When Ga$_5$SbAs$_4$ in I-4m2, No. 119 is calculated with HISS, the calculated band gap is 1.41 eV.
We ran LDA on IrPtAl4 in C2/m and found that its mean density of states in a window of roughly ±0.2 eV centred on E$_F$ is 0.260 states/eV per atom.
When Sn$_2$CaS$_3$ in I4/mmm, No. 139 is calculated with LDA, the atomic volume is 22.7 Å³/atom.
When Zr3Au2Ga in P4/mmm is calculated with PET-OMat-S (machine-learned potential) (remark: without LO-TO splitting), the ω$_{max}$(Γ) is 206 cm⁻¹.
When Co2AlGe2 in P-3m1 (+1% biaxial strain in the (0001) plane) is calculated with GGA-PBEsol, the calculated band gap is 0.00 eV.
When In$_2$Ga$_2$AsBi$_3$ in Pmm2, No. 25 is calculated with r²SCAN+D4+SOC (remark: doubtful: it includes the strain energy of another functional's geometry), the formation energy is -0.06 eV atom⁻¹.
We ran GGA-PBEsol on CdHgSeTe in R3m and found that its atomic volume is 31.4 Å³/atom.
When Mg$_5$CaP$_4$ in P-3m1, No. 164 is calculated with PBE0, the calculated smallest valence-to-conduction band gap at the same k-point is 3.475 eV.
When BaAl2O4 in Ama2 is calculated with r²SCAN, the atomic volume is 14.8 Å³/atom. In the lab, BaAl2O4 (P6322) shows a volume of 14.88 Å³/atom (diffraction).
When InGa$_2$Al$_3$As$_4$BiSb in Cm, No. 8 is calculated with r²SCAN, the highest phonon frequency at q = 0 for the cell used in the calculation is 354.1 cm⁻¹ and the ΔE$_{mix}$ vs. Cm InGa$_2$Al$_3$As$_4$Sb$_2$ and Cm InGa$_2$Al$_3$As$_4$Bi$_2$ is 1.820 meV per atom.
We ran r²SCAN on Zn$_3$Zr$_2$Hf in P4/mmm, No. 123 (remark: doubtful) and found that its electron-phonon resistivity at 300 K is 28.9 micro-ohm cm.
We ran GGA-PBEsol on La6As3P in Cm (+0.5% uniaxial strain along [100]) and found that its lowest zone-center optical phonon frequency (negative if imaginary) is 61.84 cm⁻¹.
When Al$_3$GaBAs$_5$ in R3m, No. 160 is calculated with GW (G0W0 from r²SCAN), the calculated band gap is 1.10 eV.
We ran HSE06+BSE on CaTiF6 in Fm-3m (+2% uniaxial strain along [110]) and found that its binding energy of the first direct exciton is 3.770 eV, its lowest bright exciton energy is 4.490 eV and its refractive index at 589 nm including excitonic effects is 1.564.
We ran GGA-PBEsol on WRh3 in P63/mmc and found that its lowest zone-center optical phonon frequency (negative if imaginary) is 110.6 cm⁻¹.
When CuGdO$_2$ in P6$_3$/mmc, No. 194 ((0001) biaxial strain, ε$_∥$ = -3%, ε$_⊥$ = 0) is calculated with DD-r²SCANH, the calculated band gap is 4.18 eV.